First-principles data

Task: estimate the optB88-vdW result for tistarite (Ti2O3).
Answer: formation energy -3.19 eV/atom
When Ti2O3 (R-3c) is measured, the formation enthalpy is -1520.8 kJ/mol (298 K).

Q: What does r2SCAN+D4 give for hexagonal Mn3Sn intermetallic (space group P6_3/mmc, No. 194)?
A: The bulk modulus is 73 GPa.
In the lab, Mn3Sn (P63/mmc) shows a bulk modulus of 64.5 GPa (hexagonal kagome, antiferromagnetic, single crystal, 300 K, resonant ultrasound spectroscopy).

Q: What does G₀W₀@HSE06 give for natrotantite (Na2Ta4O11) (r2SCAN-optimized structure)?
A: The calculated least direct gap is 5.89 eV.
Experimentally, Na2Ta4O11 (R-3c) has a smallest direct gap of 4.5 eV (powder, UV-vis diffuse reflectance).

Task: estimate the DFT (r2SCAN) result for Mn4Nb2O9 (space group P-3c1).
Answer: lattice constant a 5.286 Å and lattice constant c 14.292 Å
Experimentally, Mn4Nb2O9 (P-3c1) has a = 5.326, c = 14.307 Å (synchrotron powder X-ray diffraction).

Task: estimate the rev-vdW-DF2 result for rock-salt DyAs.
Answer: formation energy -1.60 eV/atom
Experimentally, it has a formation enthalpy of -78.1 kcal/mol, or -1.69 eV/atom (NaCl structure).

Q: What does PBE+D3 give for marshite (CuI)?
A: The elastic constant C33 is 57.8 GPa, the elastic constant C44 is 21.7 GPa and the elastic constant C66 is 21.7 GPa.
When it is measured, the C44 is 18.2 GPa (sphalerite).

Q: What does HSEsol give for tetragonal K3NaSn3Se8 (potassium sodium tin selenide) (space group P4/nbm, No. 125)?
A: The formation energy is -0.87 eV/atom.

Task: estimate the BLYP result for tetragonal CsPb2Br5 (space group I4/mcm).
Answer: isotropic shear modulus 3.41 GPa, isotropic Young's modulus 8.84 GPa, isotropic Poisson's ratio 0.298, elastic constant C11 12.9 GPa, elastic constant C12 11.1 GPa and elastic constant C13 2.9 GPa

Q: What does HSEsol give for tetragonal KAg2SbS4 (space group I-42m, No. 121)?
A: The calculated band gap is 1.50 eV.

Task: estimate the DFT (LDA) result for Cu2O(SO4) (space group C2/m).
Answer: formation energy -1.18 eV/atom
In the lab, it shows a formation enthalpy of -927.6 kJ/mol (298 K).

Task: estimate the r2SCAN+D3 result for Bi2WO6 (space group Pca21).
Answer: volume 13.5 Å³/atom
As measured, Bi2WO6 (Pca21) has a volume of 13.53 Å³/atom (296 K, diffraction).

Task: estimate the hybrid DFT (HSE06) result for monoclinic AsSeI (space group P2_1/c, No. 14).
Answer: calculated least direct gap 2.57 eV

Task: estimate the B3LYP result for Ni2NbSn (space group Fm-3m).
Answer: formation energy -0.20 eV/atom

Q: What does SCAN give for rock-salt AgF (space group Fm-3m)?
A: The formation energy is -1.11 eV/atom.
In the lab, it shows a formation enthalpy of -204.6 kJ/mol (rock salt (B1), 298.15 K).

Q: What does r2SCAN+D4 give for C15 TaCo2 (space group Fd-3m, No. 227)?
A: The formation energy is -0.10 eV/atom.

Q: What does hybrid DFT (HSE06) give for V2CAs (space group P63/mmc)?
A: The volume is 11.5 Å³/atom.

Q: What does vdW-DF2 give for chalcopyrite CuInSe2 (space group I-42d, No. 122)?
A: The elastic constant C33 is 56.7 GPa, the elastic constant C44 is 25.1 GPa and the elastic constant C66 is 25.3 GPa.

Task: estimate the hybrid DFT (HSE06) result for HgIn2S4 (space group Fd-3m).
Answer: calculated least direct gap 1.74 eV
In experiments on it, the smallest direct gap is 1.75 eV (optical reflection).

Q: What does hybrid DFT (HSE06) give for cubic SiI4 (space group Pa-3, No. 205)?
A: The formation energy is -0.46 eV/atom.
When SiI4 (Pa-3) is measured, the formation enthalpy is -189.5 kJ/mol, or -0.3928 eV/atom (298 K).

Q: What does r2SCANh give for hexagonal Ti3SiC2 (space group P6_3/mmc, No. 194)?
A: The Debye temperature is 840 K.
Experiment gives it a Debye temperature of 813 K (polycrystal, from elastic constants, resonant ultrasound spectroscopy).

Q: What does PBE, Reuss's bound, as under hydrostatic pressure give for hexagonal ReB4 (rhenium boride) (space group P6_3/mmc, No. 194)?
A: The bulk modulus is 301 GPa.

Task: estimate the AM05 result for monoclinic CuF2 (remark: in its own antiferromagnetic order).
Answer: magnetic moment 0.00 μB/atom

Task: estimate the r2SCAN+D4 result for rhombohedral CoCO3 (space group R-3c, No. 167).
Answer: elastic constant C33 166 GPa, elastic constant C44 56.1 GPa and elastic constant C66 74.8 GPa

Q: What does r2SCAN+rVV10 give for CuAl2O4 spinel?
A: The cohesive energy is 5.86 eV per atom.

Task: estimate the DFT (PBE) result for vacancy-ordered double perovskite Cs2SnI6.
Answer: lattice constant a 12.045 Å
In experiments on it, a = 11.67 Å.

Task: estimate the rev-vdW-DF2 result for Ti2GeC MAX phase (space group P63/mmc).
Answer: formation energy -0.88 eV/atom

Task: estimate the BLYP result for pyrochlore La2Hf2O7.
Answer: formation energy -3.70 eV/atom

Task: estimate the AM05 result for rock-salt YbS (space group Fm-3m, No. 225) (remark: without LO-TO splitting).
Answer: highest zone-center phonon 237 cm-1
In experiments on YbS (Fm-3m), the zone-centre TO phonon is 195 cm⁻¹ (300 K).

Q: What does HSE06+D3 give for orthorhombic FeSi2?
A: The calculated band gap is 1.75 eV.
As measured, it has a band gap of 0.85 eV (β, direct, approximate).

Task: estimate the hybrid DFT (HSE06) result for hcp Tc (space group P63/mmc).
Answer: lattice constant a 2.719 Å and lattice constant c 4.347 Å
Experimentally, it has a = 2.74, c = 4.39 Å (hexagonal).

Q: What does rVV10 give for CaB4O7 (space group P21/c)?
A: The lattice constant a is 7.823 Å, the lattice constant b is 9.943 Å, the lattice constant c is 14.502 Å and the cell angle β is 121.59 degrees.

Q: What does r2SCANh, Reuss's bound, as under hydrostatic pressure give for eitelite Na2Mg(CO3)2?
A: The bulk modulus is 74 GPa.
In the lab, Na2Mg(CO3)2 (R-3) shows a bulk modulus of 71.1 GPa (single crystal, synchrotron single-crystal XRD in a diamond-anvil cell to 13.7 GPa).